Simulation summary

Crystal	Space group	System	Method	Remark	Result	experiment
AuHg2InS4	Cm	-	PET-MAD-S 1.6 (machine-learned potential)	without LO-TO splitting	ω_max(Γ) 320 cm-1	-
BaAg2	P6/mmm, hexagonal	-	HSE03	-	volume per atom 30.6 Å³ per atom	BaAg2 (Imma): volume 28.16 Å³/atom (diffraction)
HfFe4Al8	I4/mmm	at 7.5 GPa	r2SCAN	doubtful	volume per atom 13.3 Å³ per atom	-
Y2Ni3SnGe4	P-4m2, tetragonal	lattice parameters set to Y2Ni3AlGe4 values	PBEsol	-	density of states within about 0.2 eV of the Fermi energy 0.311 states/eV per atom	-
Cs3NaPd2H4	Amm2, orthorhombic	-	PET-MAD-S 1.6+D3(BJ) (machine-learned potential)	-	frequency of the lowest Γ-point optical mode (negative values denote imaginary frequencies) -61.64 cm-1	-
InAl5As3P3	P3m1, trigonal	-2.25% [11-20] uniaxial strain, lateral dimensions fixed	r2SCAN	doubtful	m_e* 0.33 m0	-
KUF6	R-3, rhombohedral	-	PBEsol	-	frequency of the lowest Γ-point optical mode (negative values denote imaginary frequencies) 68.99 cm-1	-
Ni4Te3SO4	I4mm	spins ferromagnetic	r2SCAN	-	density of states within about 0.4 eV of the Fermi energy 0.510 states/eV per atom; spin polarization ratio near the Fermi energy -6.35 %; maximum atom-resolved spin moment 1.345 μB	-